At the r2SCAN+rVV10 level, orthorhombic Y2TiO5 (Pnma) shows an atomic volume of 13.3 A^3/atom. At the DFT-r2SCAN level, BaP2Pd2 (I4/mmm, no. 139) shows an atomic volume of 19.0 A^3/atom. According to DFT-HSE06, Au2Se4SnZn (I-4, no. 82) has an atomic volume of 26.1 A^3/atom. At the DFT-r2SCAN level, KPrSiSe4 (P21) shows an atomic volume of 29.5 A^3/atom. According to DFT-r2SCAN, CaHoFe2O6 (Pmn21) has an atomic volume of 10.9 A^3/atom. According to DFT-r2SCAN, Ag3Te2 (P-421m) has an atomic volume of 26.2 A^3/atom. According to r2SCAN+U, CoMg2O8V2 (Cmce, no. 64) has an atomic volume of 11.0 A^3/atom. At the DFT-r2SCAN level, SiS2 (P42/mnm) shows an atomic volume of 17.8 A^3/atom. Experimentally, SiS2 (I-42d) has a volume of 21.34 Å³/atom (diffraction).